Formula & Space group & Theory & E_f [eV/atom] & measured \\
\hline
Ac₂ZnO₂Br₄ & P-4m2 & r2SCAN meta-GGA & -2.52 & - \\
CdLiSb & F-43m & r2SCAN meta-GGA & -0.48 & - \\
ZnK₄As₂ & R-3m & r2SCAN+rVV10 & -0.57 & - \\
GaCoNi₂Se₄ & Cm & r2SCAN meta-GGA & -0.39 & - \\
BaInSn & Imm2 & r2SCAN meta-GGA & -0.67 & - \\
Al₅V₁₁ & Pm-3m & r2SCAN meta-GGA & -0.26 & - \\
USi2 & I41/amd & r2SCAN meta-GGA & -0.42 & formation enthalpy -131 kJ/mol (direct-reaction calorimetry) \\
Ti₃Eu₄O₁₀ & I4/mmm & r2SCAN meta-GGA & -3.42 & - \\
Ta₂Hf₃O₁₁ & P-1 & r2SCAN meta-GGA & -3.33 & - \\
Ta₉Te₄ & R-3m & r2SCAN+rVV10 & -0.01 & - \\
CuTaSi₂ & P4/nmm & r2SCAN meta-GGA & -0.36 & - \\
AlCuLi₄S₄ & P2₁/m & GGA-PBE & -1.13 & - \\